Simulation summary

We ran DFT (r2SCAN) on Co substituting for Cu in NaCuZrS3 (space group Cmcm) (1 in 6) and found that its calculated widest gap near the Fermi level is 0.720 eV and its calculated gap between filled and empty levels is 0.720 eV. Experimentally, undoped NaCuZrS3 (Cmcm) has a band gap of 1.4 eV (powder, diffuse reflectance).
When TeS₂ (space group No. 5) is calculated with rev-vdW-DF2, the calculated widest gap near the Fermi level is 0.959 eV and the calculated gap between filled and empty levels is 0.959 eV.
We ran hybrid DFT (HSE06) on Sn substituting for As in In2Ga4As3Sb3 (space group P31m) (1 in 9) and found that its calculated widest gap near the Fermi level is 0.301 eV and its calculated gap between filled and empty levels is 0.000 eV.
When P(S) (site 2 of 3) in K₃HWOS₄ (space group No. 31) (1 of 16 replaced) is calculated with DFT (r2SCAN) (remark: doubtful), the calculated widest gap near the Fermi level is 0.872 eV.
When Zn₆AgTi₇O₂₁ (space group No. 1) (near configuration) is calculated with hybrid DFT (HSE06), the calculated widest gap near the Fermi level is 2.660 eV and the calculated gap between filled and empty levels is 1.187 eV.
We ran DFT (PBEsol) on neutral V(Li) in NaLiTa₂S₄ (space group No. 164) (periodic cell with 72 atoms) and found that its calculated widest gap near the Fermi level is 0.571 eV and its calculated gap between filled and empty levels is 0.000 eV.
When In₂GaAl₄P₇ (space group No. 44) is calculated with HSEsol, the calculated widest gap near the Fermi level is 1.919 eV and the calculated gap between filled and empty levels is 1.919 eV.
When Si(As) (site 1 of 2) in In₃Ga₃P₄As₂ (space group No. 1) (1 of 6 replaced) is calculated with hybrid DFT (HSE06), the calculated widest gap near the Fermi level is 0.583 eV and the calculated gap between filled and empty levels is 0.000 eV.
When Ba2SrHf2O7 (space group I4/mmm) is calculated with hybrid DFT (HSE06), the calculated widest gap near the Fermi level is 5.152 eV and the calculated gap between filled and empty levels is 5.152 eV.
When a neutral F vacancy in NiRhF6 (space group R-3) (32-atom cell) is calculated with hybrid DFT (HSE06) (remark: doubtful), the calculated widest gap near the Fermi level is 1.366 eV.
When a neutral P vacancy (next to 1 Al and 3 In) in In4Ga3AlP8 (space group Cm) (32-atom cell) is calculated with r2SCAN+rVV10 (remark: doubtful: the moment doesn't fit the electron count, so bands are partly filled on this k-mesh), the calculated widest gap near the Fermi level is 0.221 eV and the calculated gap between filled and empty levels is 0.000 eV.
We ran hybrid DFT (HSE06) on neutral Hᵢ in GeS₂-II (periodic cell with 30 atoms) and found that its calculated widest gap near the Fermi level is 2.089 eV, its calculated gap between filled and empty levels is 0.881 eV, its net spin moment of the cell is 1 μB and its largest spin moment on one atom is 0.151 μB. As measured, undoped GeS2 (phase not stated) has a band gap of 3.4 eV.
We ran hybrid DFT (HSE06) on Sc(Y) in orthorhombic perovskite YGaO₃ (1 of 8 replaced) and found that its calculated widest gap near the Fermi level is 5.760 eV and its calculated gap between filled and empty levels is 5.760 eV.
We ran DFT (PBEsol) on In₄GaAlN₆ (space group No. 146) and found that its calculated widest gap near the Fermi level is 0.405 eV and its calculated gap between filled and empty levels is 0.405 eV.
We ran hybrid DFT (HSE06) on Br(S) (next to 2 Cd and 2 Zn) in Mg₂CdZn₃S₆ (space group No. 8) (1 of 12 replaced) (remark: doubtful: the moment doesn't fit the electron count, so bands are partly filled on this k-mesh) and found that its calculated widest gap near the Fermi level is 2.474 eV, its calculated gap between filled and empty levels is 0.000 eV, its net spin moment of the cell is 0.750 μB and its largest spin moment on one atom is 0.075 μB.
When N(S) in PbFCl-type LaSF (1 of 8 replaced) is calculated with PBEsol0, the calculated widest gap near the Fermi level is 2.751 eV, the calculated gap between filled and empty levels is 2.751 eV, the net spin moment of the cell is 1 μB and the largest spin moment on one atom is 0.867 μB. Experiment gives undoped LaSF (P4/nmm) a band gap of 2.8 eV (optical absorption edge).
When Zn(Hg) (site 2 of 2) in MgCdHgS₃ (space group No. 8) (1 of 4 replaced) is calculated with DFT (r2SCAN), the calculated widest gap near the Fermi level is 1.637 eV and the calculated gap between filled and empty levels is 1.637 eV.
We ran DFT (PBEsol) on K substituting for Cs in CsHF (space group C2/m) (1 in 8) and found that its calculated widest gap near the Fermi level is 5.635 eV and its calculated gap between filled and empty levels is 5.635 eV.
We ran DFT (r2SCAN) on P(Cu) in chalcopyrite CuGaTe₂ (1 of 8 replaced) and found that its calculated widest gap near the Fermi level is 0.330 eV and its calculated gap between filled and empty levels is 0.330 eV. In experiments on undoped CuGaTe2 (I-42d), the band gap is 1.2 eV.
When a neutral O interstitial in Ca2SiS4 (space group Ama2) (28-atom cell) is calculated with hybrid DFT (HSE06), the calculated widest gap near the Fermi level is 3.786 eV and the calculated gap between filled and empty levels is 3.786 eV.
When Se(Cl) (next to 2 Cd) in K₂CdCl₄ (space group No. 12) (1 of 16 replaced) is calculated with r2SCAN-L, the calculated widest gap near the Fermi level is 2.365 eV and the calculated gap between filled and empty levels is 0.947 eV.
We ran MS-B86bl on neutral Liᵢ in CaScCuSe₃ (space group No. 11) (periodic cell with 24 atoms) and found that its calculated widest gap near the Fermi level is 0.633 eV and its calculated gap between filled and empty levels is 0.000 eV.
We ran r2SCAN+rVV10 on Sc(Ge) in GeBi₂Te₄ (space group No. 166) (1 of 4 replaced) and found that its calculated widest gap near the Fermi level is 0.910 eV and its calculated gap between filled and empty levels is 0.000 eV. In experiments on undoped GeBi2Te4 (R-3m), the band gap is 0.18 eV.
When rhombohedral LaAlO₃ (space group No. 167) is calculated with M05, the calculated widest gap near the Fermi level is 6.175 eV and the calculated gap between filled and empty levels is 6.175 eV. Experiment gives LaAlO3 (R-3c) a band gap of 5.6 eV (single crystal, optical measurement).